Within PBE+D3(BJ), a two-dimensional crystal of ordered GaTe<sub>0.5</sub>Se<sub>0.5</sub> in P3m1 (number of layers: 2) is found to have a harmonic mean of the directional hole effective masses of 1.322 m₀.
Within r2SCAN, Cd replacing Zn in L12 NbZn<sub>3</sub> in Pm-3m (substituted fraction x = 1/24) is found to have a D(E) averaged from about 0.4 eV below to about 0.4 eV above E<sub>F</sub> of 0.338 states/eV per atom.
ordered W<sub>0.5</sub>Mo<sub>0.5</sub>S<sub>2</sub> in C2/m was studied in PET-MAD-S 1.6+D3(BJ) (machine-learned potential), where its cell volume per atom equals 17.9 Å³ per atom.
Fe replacing Si (site 6 of 7) in ordered Sn<sub>0.5</sub>Si<sub>3.5</sub>GeC<sub>3</sub> in Pm (14.3% Fe doping) was studied in PBEsol, where its D(E) averaged from about 0.4 eV below to about 0.4 eV above E<sub>F</sub> equals 0.213 states/eV per atom and its spin polarization ratio near the Fermi energy equals -28.97 %.
Within r2SCAN, F replacing O (site 1 of 2) in yttrium scandate in R32 (substituted fraction x = 1/18) is found to have an a-axis lattice constant of 5.609 Å, a unit-cell parameter c of 14.61 Å, a mean dopant-site bond length (CN = 4) of 2.382 Å and a per-atom volume change ΔV/V<sub>0</sub> of 1.072 %.
Within PBEsol, a (110) film of TiSnS4 (about 8 Å thick (on the ordered crystal's own axes), with Se for the outermost S) is found to have an E<sub>vac</sub> − E<sub>CBM</sub> of 5.52 eV.
ordered Co<sub>2</sub>Hf<sub>0.5</sub>Zr<sub>0.5</sub>Si<sub>2</sub> in Cmmm was studied in PBE, where its D(E) averaged from about 0.4 eV below to about 0.4 eV above E<sub>F</sub> equals 0.583 states/eV per atom.
BaScO<sub>2</sub>F in P4/mmm was studied in SevenNet-l3i5 (machine-learned potential), where its G<sub>H</sub> equals 69.72 GPa, its E<sub>VRH</sub> equals 173.8 GPa, its C<sub>11</sub> equals 221.9 GPa, its C<sub>12</sub> equals 87.56 GPa, its C<sub>13</sub> equals 50.05 GPa and its C<sub>33</sub> equals 212.1 GPa.
Within r2SCAN, niobium phosphide(11-20) surface in P-6m2 (t<sub>film</sub> = 9.9 Å) is found to have a calculated energy gap of 0.00 eV. Measurements on bulk NbP (I41md) find a band gap of 0 eV (a metal, no gap).
PtPdTe<sub>4</sub>(001) surface in P2<sub>1</sub>/c (t<sub>film</sub> = 6.6 Å) was studied in HSE06, where its E<sub>vac</sub> − E<sub>CBM</sub> equals 4.64 eV.
Within r2SCAN+D4, lithium chloride(11-20) surface in P6<sub>3</sub>mc (t<sub>film</sub> = 5.9 Å) is found to have an ionization potential of 7.79 eV.
A two-dimensional crystal of W<sub>3</sub>S<sub>3</sub>TeSe<sub>2</sub> in Cm (1-layer) was studied in rev-vdW-DF2, where its ΔH<sub>f</sub> equals -0.58 eV atom⁻¹.
A two-dimensional crystal of ordered W<sub>0.5</sub>Mo<sub>0.5</sub>Se<sub>1.5</sub>Te<sub>0.5</sub> in Pmn2<sub>1</sub> (number of layers: 2) was studied in PBE+D3(BJ), where its average nearest-neighbor distance equals 2.561 Å, its thickness t measured between outermost atomic centres equals 10.12 Å and its average interlayer distance d equals 6.549 Å.
Within RPBE, the (11-20) surface of HfSiC2 in R3m (5.0 Å film) (remark: doubtful: it includes the strain energy of another functional's geometry) is found to have a surface formation energy of 1.53 J/m^2.
BiSbTe<sub>4</sub>(010) surface in C2/m (t<sub>film</sub> = 9.2 Å) was studied in PBE (remark: doubtful: the gap is so narrow that the bands may be crossed or inverted), where its calculated energy gap equals 0.13 eV.
Within PBE, a neutral Hf-on-Ti antisite defect in Ti<sub>2</sub>HfCN<sub>2</sub> in I4/mmm (30-atom supercell, referenced to the pure elements) (remark: doubtful: it includes the strain energy of another functional's geometry) is found to have a defect formation enthalpy ΔH<sub>f</sub> of -0.12 eV.
Within PBEsol, O replacing N (site 2 of 6) in HfTi<sub>4</sub>VN<sub>6</sub> in P3m1 (16.7% O doping) is found to have a D(E) averaged from about 0.4 eV below to about 0.4 eV above E<sub>F</sub> of 0.471 states/eV per atom.
N replacing C in niobium indium carbide MAX phase (substituted fraction x = 1/8) was studied in LAK, where its D(E) averaged from about 0.4 eV below to about 0.4 eV above E<sub>F</sub> equals 0.423 states/eV per atom.
hcp technetium(0001) surface in P6<sub>3</sub>/mmc (t<sub>film</sub> = 4.4 Å) was studied in PBEsol, where its surface formation energy equals 2.59 J/m^2.
The (110) surface of WMoSi4 in P4/mmm (4.5 Å film) was studied in PBEsol, where its E<sub>vac</sub> − E<sub>F</sub> equals 4.50 eV.
Zn replacing Al (site 2 of 2) in D022 niobium trialuminide (substituted fraction x = 1/27) was studied in PBEsol (remark: doubtful), where its D(E) averaged from about 0.4 eV below to about 0.4 eV above E<sub>F</sub> equals 0.194 states/eV per atom.
Within PBEsol, Se substituting for S in wurtzite CdS in P63mc (1 in 18) is found to have an a-axis lattice constant of 4.134 Å, a unit-cell parameter c of 6.727 Å, a mean dopant-site bond length (CN = 4) of 2.613 Å and a per-atom volume change ΔV/V<sub>0</sub> of 0.736 %.
Within r2SCAN, indium fluoride in R-3c is found to have an average high-frequency dielectric constant of 2.225, a mean long-wavelength refractive index of 1.492 and an extraordinary minus ordinary refractive index of 0.016. In experiments on InF3 (R-3c), the refractive index is 1.453 (at 589 nm, only one index listed).
Sn<sub>2</sub>Pb<sub>2</sub>Si<sub>4</sub>C<sub>5</sub>Ge<sub>3</sub> in Pm was studied in optB86b-vdW (remark: doubtful: it includes the strain energy of another functional's geometry), where its ΔH<sub>f</sub> equals 0.59 eV atom⁻¹.
Within PBE, I replacing Se (site 3 of 3) in a sheet of W<sub>2</sub>MoS<sub>3</sub>Se<sub>3</sub> (16.7% I doping) (remark: doubtful) is found to have an E<sub>vac</sub> − E<sub>F</sub> of 3.62 eV.
A two-dimensional crystal of GeSb<sub>2</sub>STe<sub>3</sub> in R3m (1-layer) was studied in r2SCAN+rVV10 (remark: doubtful), where its ionization potential equals 5.37 eV.
Within r2SCAN, In substituting for Si (site 2 of 4) in GeSi2C2Sn in P3m1 (1 in 12) is found to have an energy of substitution of 1.60 eV.
TaSnS<sub>2</sub>Se<sub>2</sub> in Pm was studied in PBE+D3(BJ), where its D(E) averaged from about 0.4 eV below to about 0.4 eV above E<sub>F</sub> equals 0.331 states/eV per atom.
Bi replacing Hf in a sheet of hafnium diselenide (substituted fraction x = 1/12) was studied in PBE (remark: doubtful: it includes the strain energy of another functional's geometry), where its energy of substitution equals 3.64 eV.
Within PBEsol, MgZnO2 in R3m is found to have a ΔH<sub>f</sub> of -2.09 eV atom⁻¹.
Within HSE06@PBE, the (0001) surface of corundum-type In2O3 in R-3c (9.8 Å film) is found to have a calculated E<sub>g</sub>^dir of 2.720 eV. In the lab, bulk In2O3 (Ia-3) shows an optical gap of 3.7 eV.
Within optB86b-vdW, ordered Ge<sub>0.25</sub>Si<sub>0.75</sub>(100) surface in Pmn2<sub>1</sub> (7.8 Å slab, dangling bonds saturated with H) is found to have an ionization potential of 4.96 eV.